Computed values

r2SCAN+U gives KNiPO4 (Pna21) a calculated band gap of 3.56 eV. HSE06 hybrid DFT predicts that Li2BeO2 (#43) has a calculated band gap of 8.31 eV. HSE06 hybrid DFT gives Ca3Al2P4 (#15) a calculated band gap of 1.93 eV. HSE06 hybrid DFT predicts that SrNd2O4 (Pnma) (remark: 4f levels left out) has a calculated band gap of 4.75 eV. HSE06 hybrid DFT gives CsAgCdO2 (P2/c) a calculated band gap of 2.55 eV. HSE06 hybrid DFT gives Cs2Na2SiSe4 (#72) a calculated band gap of 3.15 eV. r2SCAN0 predicts that CsLiMoO4 (#216) has a calculated band gap of 7.19 eV. Experimentally, it has an optical gap of 4.2 eV (single crystal, optical absorption edge). HSE06 hybrid DFT predicts that RbTe (#189) has a calculated band gap of 1.18 eV. r2SCAN+U gives Mg6NiO8 (#225) a calculated band gap of 2.05 eV. HSE06 hybrid DFT gives LuAc3Te6 (R-3c) a calculated band gap of 1.65 eV. GGA-PBE gives CdFe2F6 (#12) a calculated band gap of 0.59 eV. HSE06+D3 predicts that KTiF4 (#123) has a calculated band gap of 3.26 eV. HSE06 hybrid DFT predicts that AuCl3 (P21/c) has a calculated band gap of 2.39 eV. HSE06 hybrid DFT gives K2CdO2 (#72) a calculated band gap of 2.66 eV. HSE06 hybrid DFT gives ZrSnSe4 (#44) a calculated band gap of 0.49 eV. HSE06 hybrid DFT predicts that InTeBr (#14) has a calculated band gap of 2.52 eV. r2SCAN meta-GGA gives CoFe2SiN4 (#31) a calculated band gap of 0.92 eV. r2SCAN+rVV10 predicts that Cs2AgAuCl6 (#140) has a calculated band gap of 1.01 eV. r2SCAN+U predicts that Mn2TeO6 (#146) has a calculated band gap of 1.97 eV. DD-r2SCANH with spin-orbit coupling gives Rb2AuBi (#63) a calculated band gap of 1.73 eV. r2SCAN+rVV10 gives LiClO4·H2O (#1) a calculated band gap of 6.57 eV. r2SCAN meta-GGA predicts that SeO2 (#40) has a calculated band gap of 3.97 eV. r2SCAN meta-GGA predicts that cubic Laves phase LaOs2 has a calculated band gap of 0.00 eV. When LaOs2 (Fd-3m) is measured, the band gap is 0 eV (C15, a metal, no gap). HSE06 hybrid DFT gives Sr2C2S (#129) a calculated band gap of 2.88 eV. r2SCAN meta-GGA predicts that LaYZn2Si2 (#119) (NM calculation) has a calculated band gap of 0.00 eV. GGA-PBE gives Ni12GaSi6 (#166) a calculated band gap of 0.00 eV. r2SCAN meta-GGA gives Ba2CoOsO6 (#12) a calculated band gap of 0.42 eV. GW (G0W0@HSE06) predicts that Li6NBr3 (#87) has a calculated band gap of 4.61 eV. DD-r2SCANH with spin-orbit coupling predicts that Pb3(CO3)2F2 (C2) has a calculated band gap of 5.73 eV. HSE06 hybrid DFT predicts that rhombohedral YOF (R-3m) has a calculated band gap of 6.64 eV. In experiments on it, the band gap is 7.2 eV (powder). HSE06 hybrid DFT predicts that ZrI2Cl (#25) has a calculated band gap of 0.46 eV. r2SCAN meta-GGA gives Li2NiSi3 (#194) a calculated band gap of 0.00 eV.